* cubic LiSrZrNbO6 (F-43m): DFT-LDA (remark: doubtful) hole mass (harmonic mean over directions) 1.472 m_e
* cubic Sr2MnCoO6 (strontium manganese cobalt oxide) (Fm-3m), -0.8% uniaxial strain along [110]: SevenNet-l3i5 (machine-learned potential) energy relative to the unstrained cell -7.131 meV/atom, uniaxial stress, positive in tension 2.555 GPa
* Ba2SrTi3O9 (Cmm2), -2.4% biaxial strain in the (010) plane: rigid-ion Morse (force field) (remark: doubtful) energy relative to the unstrained cell 16.57 meV/atom, mean in-plane stress, positive in tension -9.121 GPa
* AgBiPCl, 2D slab, -1% biaxial strain in its plane: DFT (PBEsol) lowest optical phonon at the zone centre (negative if imaginary) 45.49 cm⁻¹
* CuIr (P4/mmm): r2SCAN meta-GGA volume 13.1 Å³ per atom
* monoclinic Mg2Sc2AlGaO8 (Pm): DFT (PBE) (remark: doubtful) hole mass (harmonic mean over directions) 2.125 m_e
* monoclinic Hf3NiSi4 (hafnium nickel silicide) (Pm), at 7.5 GPa: optB88-vdW density of states at the Fermi level 0.472 states/eV per atom
* MgSiN2 (R3m): r2SCAN meta-GGA calculated smallest direct gap 2.123 eV [experiment: MgSiN2 (Pna21): smallest direct gap 6.35 eV (film, optical transmittance)]
* L12 Ni3Mn: DFT-LDA density of states within about 0.2 eV of the Fermi level 1.310 states/eV per atom, spin polarisation near the Fermi level 22.84 %, largest spin moment on one atom 2.776 μB [experiment: ordered moment 3.5 μB (for Mn, roughly)]
* monoclinic intermetallic TiNbMo4 (P2/m): LAK density of states within about 0.2 eV of the Fermi level 0.770 states/eV per atom
* orthorhombic W2MoO9 (tungsten molybdenum oxide) (Cmmm), +2.4% biaxial strain in the (001) plane: DFT (PBEsol) (remark: doubtful) energy relative to the unstrained cell 22.82 meV/atom
* monoclinic Ta2W3Ge5Si5 (Cm), -3.6% uniaxial strain along [010]: DFT (PBEsol) longest distance from Ta to its first shell of neighbours 2.751 Å, mean transverse strain 0.524 %